Simulation summary

formula & symmetry & functional & calculated VBM–CBM gap [eV] & observed \\
\hline
LaY3I6 & Cm & HSE & 0.83 & - \\
CdPtF4 & I4/mcm & HSE & 2.98 & - \\
Ag2BCl5 & P-1 & r²SCAN & 2.06 & - \\
Y2CuGaTe4 & R3m & HSE & 0.39 & - \\
TiGeO3 & R-3 & r²SCAN & 1.37 & - \\
cubic Li2S & - & HSE & 4.34 & - \\
CdS2O7 & P21/c & r²SCANh & 6.00 & - \\
CsAu & P63/mmc & HSE & 0.00 & CsAu (Pm-3m): band gap = 2.5 eV \\